DFT results

Task: estimate the DFT (r2SCAN) result for Zr3N (space group R-3c).
Answer: density ρ 6.55 g/cm^3, E_hull (compound itself excluded from the hull) 13 meV atom⁻¹, crystal binding energy relative to isolated atoms 6.49 eV atom⁻¹ and density of states at the Fermi level 0.78 per eV per atom

Q: What does DFT (r2SCAN) give for Mg3Pt3Au2Be (space group P-62m)?
A: The density ρ is 12.76 g/cm^3, the crystal binding energy relative to isolated atoms is 4.37 eV atom⁻¹ and the density of states at the Fermi level is 0.256 per eV per atom.

Task: estimate the r2SCAN+U ΔSCF, scaled to measurement result for ScLu4Gd3H8O8 (space group P-4).
Answer: estimated lowest 4f→5d absorption energy of Ce³⁺ 1.99 eV

Q: What does DFT (r2SCAN) give for Zn7HgMg24O32 (space group P-42m)?
A: The density ρ is 4.74 g/cm^3, the E_hull (compound itself excluded from the hull) is 50 meV atom⁻¹ and the crystal binding energy relative to isolated atoms is 4.78 eV atom⁻¹.

Q: What does DFT (r2SCAN) give for the (11-2) facet of Ti2HfN3 (space group C2/m)?
A: The surface energy γ is 1.54 J m⁻².

Q: What does r2SCAN+rVV10 give for ZnIn2Se4 (space group Fd-3m)?
A: The hydrogenic donor ionization energy E_D is 5.0 meV, the effective donor Bohr radius a_D is 98.1 angstrom and the static relative permittivity ε_r screening a point charge is 14.6.

Task: estimate the DFT (r2SCAN) result for the (110) facet of Ti8N9 (space group I4/mmm).
Answer: surface energy γ 1.18 J m⁻²

Q: What does GW (G₀W₀@r2SCAN) give for Al14Mg3O24 (space group Cm)?
A: The calculated E_gap is 8.00 eV.

Task: estimate the DFT (r2SCAN) result for the (001) surface of Re3MnGa2Al2Si4 (space group P4mm) (no spin) (remark: may be polar).
Answer: surface energy γ 1.90 J m⁻²

Q: What does DFT (r2SCAN) give for TiBeZnSr4BaN6 (space group P4/nmm)?
A: The cell volume per atom is 17.6 Å3/atom.

Task: estimate the DFT (r2SCAN) result for SiSe2 (space group Ibam).
Answer: ΔH_f -0.52 eV atom⁻¹
Experimentally, SiSe2 (Ibam) has a formation enthalpy of -180 kJ/mol (298 K, thermochemical tables).

Task: estimate the DFT (r2SCAN) result for Y8Si5 (space group I4/mcm).
Answer: cell volume per atom 24.2 Å3/atom